[AM05] B2 CoAl in Pm-3m, +3% biaxial strain in the (111) plane, other dimensions held: lowest zone-center optical phonon frequency (negative if imaginary) = 297.3 cm-1
[r²SCAN] tetragonal Al4PAs2Sb in P-4m2 (remark: without LO-TO splitting): ω_max(Γ) = 418 cm-1
[LDA] L10 ZnPt (remark: without LO-TO splitting): ω_max(Γ) = 224 cm-1
[LDA] hexagonal CsPbSb in P63mc: elastic stiffness coefficient c13 = 15.91 GPa, elastic stiffness coefficient c33 = 40.04 GPa, elastic stiffness coefficient c44 = 16.62 GPa, isotropic Poisson ratio (VRH) = 0.270, speed of sound (longitudinal, polycrystalline) = 2.574 km/s, shear sound speed (polycrystalline) = 1.445 km/s
[DD-RSH-CAM] Sb2O2Se in P21/m: calculated E_gap = 2.9 eV
[PBEsol] tetragonal Ir5Ru in P4/mmm: N(E) within ~0.2 eV of EF = 0.926 states/eV per atom, polarization-averaged intraband plasma energy = 9.647 eV, ωp (basal plane) = 9.989 eV, bare c-axis plasma frequency ωp,c = 8.924 eV, direction-averaged resistivity scaling figure of merit (ρ0λ) = 4.191 10⁻¹⁶ Ω m², ρ0λ within the basal plane = 3.871 10⁻¹⁶ Ω m²
[PBEsol] tetragonal PbTiO3 in P4mm (remark: without LO-TO splitting): ω_max(Γ) = 677 cm-1 [experiment: highest zone-centre phonon 626.8 cm⁻¹ (tetragonal perovskite, ceramic, 300 K, unpolarised Raman)]
[LDA] tetragonal BeCdSn2Sb4 in I-4: calculated E_gap = 0.0 eV
[LDA (VWN)] RbBiS2 in R-3m: calculated smallest direct gap = 1.623 eV
[HSE06] trigonal Mg3Mn3Se4Te2 in P3m1, ε_biax = +2% in the (0001) plane (remark: not the ground state): unit cell dimension a = 4.402 Å, lattice parameter c = 20.85 Å, crystal density = 3.837 g cm⁻³, average nearest-neighbour interatomic distance = 2.612 Å, min. Se–1NN distance = 2.561 Å, distance from Se to its farthest first-shell neighbor = 2.646 Å
[LDA] Rh2AlSi2 in C2/m: N(E) within ~0.4 eV of EF = 0.250 states/eV per atom
[r²SCAN] rhombohedral InAlPAs in R3m, at a pressure of 3 GPa: volume = 23 Å³/atom
[LDA (VWN)] cubic Fe3Si in Fm-3m, uniaxial [001] strain of -1.6%: magnetic moment per atom = 1.2 μ_B/atom [experiment: unstrained Fe3Si (Fm-3m): saturation moment per atom 1.2 μB (saturation magnetization)]
[rVV10] monoclinic C4O6 in P21/c: volume = 11 Å³/atom
[N12] tetra-auricupride (AuCu), uniaxial [001] strain of -2.4% (remark: doubtful): average electron speed at the Fermi level = 9.963 10⁵ m/s
[r2SCAN+SOC] tetragonal BaNiPF in P4/nmm, biaxially strained by +1.6% in the (001) plane, cell otherwise fixed: calculated E_gap = 0.0 eV